Computed values

We ran r2SCAN meta-GGA on BaHfSb2O8 [C2/m] (+1.5% biaxial strain in the (001) plane) and found that its volume is 17 Å³/atom.

When C6H20Cl2N2O10 [C2/c, #15] (at 1.5 gigapascals) is calculated with PET-OMat-S+D3(BJ) (machine-learned potential), the volume is 8 Å³/atom. Measurements on C6H20Cl2N2O10 (C2/c) at ambient pressure find a volume of 8.63 Å³/atom (150 K, diffraction).

When intermetallic PdAu3Ga6 [P3m1, #156] (at 12 gigapascals) is calculated with DFT (PBEsol), the volume is 17 Å³/atom.

When intermetallic MnFe2In3 [Cmmm, #65] is calculated with DFT (PBEsol), the volume is 16 Å³/atom.

We ran r2SCAN meta-GGA on intermetallic CuZnGa2 [Cmcm, #63] (-2% equibiaxial strain in (010)) and found that its volume is 15 Å³/atom.

We ran HSE06+D3 on C4H15B11Br6Ge [P-1] and found that its volume is 14 Å³/atom.

When Pt8SeS7 [P1, #1] (uniaxially strained by +1.6% along [010]) is calculated with CHGNet 0.3.0 (machine-learned potential), the volume is 18 Å³/atom.

When CsUAuTe3 (cesium uranium gold telluride) [Cmcm, #63] (+1.2% equibiaxial strain in (010)) is calculated with DFT (PBEsol), the volume is 34 Å³/atom.

When CuSiBiS [R3m, #160] is calculated with r2SCAN meta-GGA, the volume is 23 Å³/atom.

We ran rev-vdW-DF2 on SnO [Pmn21] and found that its volume is 19 Å³/atom. Measurements on SnO (P4/nmm) find a volume of 17.48 Å³/atom (diffraction).

We ran r2SCAN meta-GGA on KRbCd2Ir2Cl12 [C2, #5] (uniaxially strained by +2% along [100]) and found that its volume is 29 Å³/atom.

We ran DFT (PBEsol) on intermetallic Fe5Ni6Al [Immm, #71] and found that its volume is 11 Å³/atom.

When PdTeSe [P-3m1, #164] is calculated with r²SCAN+D3(BJ), the volume is 22 Å³/atom.

We ran OFR2 on TiNb3CN3 [P3m1] and found that its volume is 11 Å³/atom.

When intermetallic Pt3Au [Pm-3m, #221] is calculated with r2SCAN meta-GGA, the volume is 16 Å³/atom.

We ran vdW-DF3-opt2 on phosphorus [Pm-3m, #221] and found that its volume is 15 Å³/atom. Experiment gives P (Cmce) a volume of 19.03 Å³/atom (293 K, diffraction).